Calculated properties

Measurements on AgInTe2 (I-42d) find a band gap of 0.96 eV. HSE06 gives AgInTe2 in I-42d a calculated widest band gap in the vicinity of the Fermi level of 0.984 eV and a calculated energy gap between occupied and unoccupied states of 0.984 eV.

MS1 gives an ultrathin sheet of HfSnPtSe₆ a conduction band minimum below the vacuum level of 4.8 eV.

HSE06 gives a Br-on-O substitution (Br_{O}) in zircon-type gadolinium vanadate (1/24 substitution) (remark: doubtful) a calculated widest band gap in the vicinity of the Fermi level of 2.462 eV.

LAK gives monoclinic Ge₂Si₃ (110) in No. 15 (film thickness: 9.4 Å, termination: H) (remark: doubtful: it includes the strain energy of another functional's geometry) a surface energy referenced to the bulk and molecular H₂ of 0.194 J/m^2.

MVS gives an ultrathin sheet of rhombohedral TiSn₂S₆ in No. 148 (2 ML) (remark: doubtful: the cells may differ in a second way, such as a distortion that only some of them made, so their differences needn't come from the stated change) a conduction band minimum below the vacuum level of 6.4 eV.

PBEsol predicts that the (010) surface of Sc5As4Se in Immm (5.4 Å film) has a density of electronic states g(E) within roughly 0.2 eV on either side of the Fermi level of 0.358 states/eV per atom.

N12 predicts that a Cd-on-Na substitution (Cd_{Na}) in hexagonal NaAgF₂ in No. 194 (1/8 substitution) has a reflectance R at λ = 589 nm of 3.586 %, a 589 nm refractive index of 1.465, an extinction coefficient at 589 nm of 0.038, a 193 nm refractive index of 1.543 and an extinction coefficient at 193 nm of 0.558.

r²SCAN predicts that Cd3SnS2Se2 in Pmm2 has an a-axis lattice constant of 4.002 Å, a b-axis lattice constant of 5.661 Å, a c-axis length of 7.989 Å, a density of 6.220 g/cm^3, an average nearest-neighbor distance of 2.790 Å and a mean bond length at the Se site for 6-fold coordination of 2.856 Å.

PBEsol predicts that cubic Mn₂FeGa (110) in No. 225 (film 8.2 angstroms in thickness) has a magnetic moment of 1.9 μB per atom.

In the lab, undoped CaSnO3 (R-3) shows a band gap of 4.4 eV (powder, optical absorption). HSE06 predicts that a Pd-on-Ca substitution (Pd_{Ca}) in rhombohedral calcium tin oxide in No. 148 (1/6 substitution) has a calculated widest band gap in the vicinity of the Fermi level of 3.120 eV, a calculated energy gap between occupied and unoccupied states of 3.120 eV, a net spin magnetic moment per cell of 2 μ_B and a maximum spin magnetic moment on a single atom of 1.420 μ_B.

rVV10 gives an ultrathin sheet of monoclinic Hf₂ZrTiTe₈ in No. 12 (number of layers: 1) a formation energy per atom of -0.6 eV/atom.

DD-r2SCANH gives a neutral O vacancy (V_{O}) (site 4 of 6) in triclinic RbMnO₂ in No. 2 (24-atom supercell) (remark: not the ground state; doubtful: the run may have ended in a false, metastable or unconverged electronic or spin state) a calculated widest band gap in the vicinity of the Fermi level of 2.249 eV and a calculated energy gap between occupied and unoccupied states of 2.249 eV.

HSE06 gives monoclinic Cs₂TeO₂F₄ in No. 12 a smallest interatomic separation of 1.796 Å.

r²SCAN predicts that tetragonal cadmium germanium arsenide in No. 115 has an average volume per atom of 25 Å³/atom.

BEEF-vdW predicts that orthorhombic Rb₂MnSe₂ in No. 72 (remark: not the ground state) has a maximum spin magnetic moment on a single atom of 4.269 μ_B.

PET-MAD-S 1.6 (machine-learned potential) predicts that hexagonal PtAu₃ (112̄0) in No. 187 (film 8.4 angstroms in thickness) has a γ_surf of 1.3 J/m^2.

r²SCAN gives the (10-10) surface of FeCo8Ni3 in P-31m (3.7 Å film) a work function φ of 4.3 eV.

PBEsol predicts that orthorhombic Cd₃ZnS₂Se₂ (010) in No. 38 (film 5.3 angstroms in thickness) has a conduction band minimum below the vacuum level of 3.9 eV.

HSE06 predicts that a Te-on-Sb substitution (Te_{Sb}) in orthorhombic Sr₂ZnSb₂ in No. 72 (1/12 substitution) has a calculated widest band gap in the vicinity of the Fermi level of 0.425 eV and a calculated energy gap between occupied and unoccupied states of 0.000 eV.

r²SCAN gives a Sn-on-Sb substitution (Sn_{Sb}) (10-fold site) in orthorhombic RbKAuSb in No. 38 (1/8 substitution) a substitution energy E_sub of 1.3 eV.

AM05 predicts that a neutral N self-interstitial (Nᵢ) in orthorhombic InAlN₂ in No. 31 (32-atom supercell) has a net spin magnetic moment per cell of 1 μ_B and a maximum spin magnetic moment on a single atom of 0.370 μ_B.

PBEsol gives the (100) surface of HfNi2Si2 in I4/mmm (3.7 Å film) a work function φ of 4.5 eV.

LDA gives monoclinic BaRu₂O₈ (110) in No. 12 (film 14.1 angstroms in thickness) a magnetic moment of 0.2 μB per atom.

PBEsol predicts that In substituting for Al in ReAl12 in Im-3 (8.33% In) has a density of electronic states g(E) within roughly 0.4 eV on either side of the Fermi level of 0.256 states/eV per atom.